Computed values

rock-salt ScP (space group Fm-3m), (001) surface, 8.0 Å film; BLYP (remark: doubtful); work function Φ 3.85 eV
MgZr2TiBi2 (space group Immm, No. 71), (100)-oriented surface, film 4.2 angstroms in thickness; LDA; work function Φ 3.47 eV
NiCu5 (space group C2/m, No. 12), (010)-oriented surface, film 7.2 angstroms in thickness; GGA-PBEsol; work function Φ 4.69 eV
NiCu, (001) thin film, slab thickness ca. 8 Å, Miller indices {311} referred to the underlying cubic lattice; r²SCAN; work function Φ 4.67 eV
HfTiC2 (space group P4/mmm, No. 123), (110)-oriented surface, film 8.9 angstroms in thickness; LDA; work function Φ 4.37 eV
B2 nickel monoaluminide (space group Pm-3m, No. 221), (110)-oriented surface, film 8.2 angstroms in thickness; optB86b-vdW; work function Φ 4.91 eV; vs measured: work function 4.81 eV (CsCl structure (B2), (110) face, photoemission low-energy cutoff)
W3MoSi8 (space group Cmmm), (010) surface, 3.9 Å film; GGA-PBEsol; work function Φ 4.48 eV
FeB4 (space group Pnnm), (010) surface, 10.5 Å film; SCAN (remark: doubtful); work function Φ 5.85 eV
hexagonal Laves phase YOs2, (10-10)-oriented surface, film 4.5 angstroms in thickness; GGA-PBEsol; work function Φ 3.18 eV
Fe (iron) (space group Fm-3m, No. 225), (111)-oriented surface, film 5.9 angstroms in thickness; GGA-PBEsol (remark: doubtful); work function Φ 5.35 eV; vs measured: Fe (Im-3m): work function 4.81 eV ((111) face)
YPtGa3 (space group I-4m2, No. 119), (100)-oriented surface, film 6.1 angstroms in thickness; r²SCAN; work function Φ 3.97 eV
Ge5SiAsP5, sulfur atom occupying a phosphorus lattice site (site 2 of 5) in a sheet, S doping level: 20%; LDA (remark: doubtful); work function Φ 4.87 eV